DFT results

crystal; space group; functional; result; experiment
Lu2NbRu2Os; P4/mmm; r2SCAN; calculated band gap E_g 0.00 eV; -
scheelite-type LuVO4; I41/a; r²SCAN+rVV10; volume per atom 11.2 Å³ per atom; LuVO4 (I41/amd): volume 12.80 Å³/atom (298 K, diffraction)
MoSI; F-43m; r2SCAN; net spin moment 0.00 Bohr magnetons per atom; -
ZrTi2Ga4; I4/mmm; r2SCAN; formation energy from the elements -0.58 eV/atom; -